Within r²SCAN+U, trigonal F₆FeMo [P3̄m1, no. 164] is found to have a bulk modulus K of 33 GPa.
tetragonal In₂NbRuSn₃ [P4̄2₁m, no. 113] (no spin) was studied in DFT-r2SCAN, where its mass density equals 8.26 g/cm3, its atomization energy per atom equals 3.91 eV/atom and its density of states at the Fermi level equals 0.597 per eV per atom.
Within DFT-r2SCAN, monoclinic BiO₅Sr₃ [Pm, no. 6] is found to have a mass density of 5.90 g/cm3 and an atomization energy per atom of 4.84 eV/atom.
Within r²SCAN+rVV10, IrZn2Sb [C2/m] is found to have a heat of formation of -0.3 eV/atom.
orthorhombic Au₃LaZn₅ [Pnma, no. 62] was studied in DFT-r2SCAN, where its cell volume per atom equals 18 Å3/atom.
orthorhombic As₃BaLa₃S [Pmmn, no. 59] was studied in DFT-r2SCAN, where its net magnetization equals 0.0 Bohr magnetons per atom.
trigonal LiS₆Sc₂Zn₃ [P3m1, no. 156] was studied in r²SCAN+rVV10, where its mass density equals 3.62 g/cm3, its formation energy with respect to competing phases equals 42 meV atom⁻¹, its atomization energy per atom equals 4.30 eV/atom and its density of states at the Fermi level equals 0.14 per eV per atom.
rhombohedral B₆Fe₆Os₃TiY₂ [R3̄m, no. 166] was studied in DFT-r2SCAN, where its highest magnetic moment on any atom equals 2.06 μB, its saturation magnetic polarisation Js equals 0.00 T and its magnitude of the spin polarization at the Fermi level equals 0.00 %.
orthorhombic Ga₈Si [P222₁, no. 17] was studied in DFT-r2SCAN, where its heat of formation equals 0.1 eV/atom.
Within DFT-r2SCAN, VMo2Cr [F-43m] is found to have a cell volume per atom of 14 Å3/atom.
monoclinic Al₁₃Fe₉Ge₂ [P2/m, no. 10] was studied in DFT-r2SCAN, where its bulk modulus K equals 124 GPa.
Within DFT-PBEsol, orthorhombic Co₃Si [Cmcm, no. 63] is found to have a net magnetization of 0.7 Bohr magnetons per atom.
Within DFT-r2SCAN, monoclinic O₆RhWY [P2₁/c, no. 14] is found to have a calculated direct gap Eg^dir of 1.21 eV.
Within r²SCAN+rVV10, Ti3NbAs5 [Cc] is found to have a mass density of 6.00 g/cm3, a formation energy with respect to competing phases of 126 meV atom⁻¹, an atomization energy per atom of 4.90 eV/atom and a density of states at the Fermi level of 0.52 per eV per atom.
Within DFT-HSE06, Lu6CdSnO12 [C2/c] is found to have a calculated direct gap Eg^dir of 4.16 eV, a calculated electronic band gap Eg with SOC included of 4.07 eV, a mass density of 8.84 g/cm3 and a formation energy with respect to competing phases of 19 meV atom⁻¹.
monoclinic Mo₄O₁₁ [Pc, no. 7] was studied in r²SCAN+U, where its bulk modulus K equals 35 GPa.
Within DFT-r2SCAN, the tetragonal Au₄BiCs₄In (101) surface [I4̄, no. 82] is found to have a specific surface energy of 0.2 J/m².
Within r²SCAN+U, orthorhombic Cu₂O₅Y₂ [Pnma, no. 62] is found to have a heat of formation of -2.5 eV/atom. In experiments on Cu2O5Y2 (Pna21), the formation enthalpy is -2210 kJ/mol, or -2.545 eV/atom (powder, 298.15 K).
Within r²SCAN+U, monoclinic CuNiO₂ [C2/m, no. 12] is found to have a cell volume per atom of 9 Å3/atom.
Within r²SCAN+rVV10, CrTeI [P3m1] is found to have a mass density of 5.75 g/cm3 and an atomization energy per atom of 3.11 eV/atom.
triclinic Bi₂Mg₃O₇ [P1̄, no. 2] (no spin) was studied in r²SCAN+rVV10, where its calculated direct gap Eg^dir equals 1.52 eV.
Within r²SCAN+rVV10, AuSbO [C2/c] is found to have a net magnetization of 0.0 Bohr magnetons per atom.
triclinic Fe₃O₃(PO₄)·3H₂O [P1, no. 1] was studied in r²SCAN+U+rVV10, where its heat of formation equals -1.5 eV/atom.
PbSnPo2 [R-3m] was studied in r²SCAN+rVV10, where its shear modulus of elasticity equals 27 GPa and its elastic modulus equals 67 GPa.